## pyrite-type GeN2 [Pa-3, #205], biaxially strained by +1% in the (001) plane, cell otherwise fixed
HSE06 results
calculated E_g (direct): 4.122 eV

## In3GaTeS3 [Pm], -0.5% biaxial strain in the (001) plane
HSE06 results
calculated E_g (direct): 1.966 eV

## Na2BaSrB2O6 [Cm], +1% biaxial strain in the (100) plane
r²SCAN results
calculated E_g (direct): 4.344 eV

## CF5NS2 [P-1, #2]
LDA results
calculated E_g (direct): 3.363 eV

## Ba2InO6Sb [P4/mmm, #123]
HSE06 results
calculated E_g (direct): 2.576 eV

## ilmenite-type O3SnZn, [11-20]–[0001] shear strain: +2.25%
TPSS results
calculated E_g (direct): 1.702 eV
experiment: unstrained O3SnZn (R-3): optical gap = 3.7 eV (at an unstated temperature, by optical absorption)

## PbSn4O9 [C2]
GW (G0W0 from HSE06) results
calculated E_g (direct): 4.980 eV

## TiSn2S4Se2 [P-3m1], on the lattice of HfSn2S4Se2
rev-vdW-DF2 results
calculated E_g (direct): 0.387 eV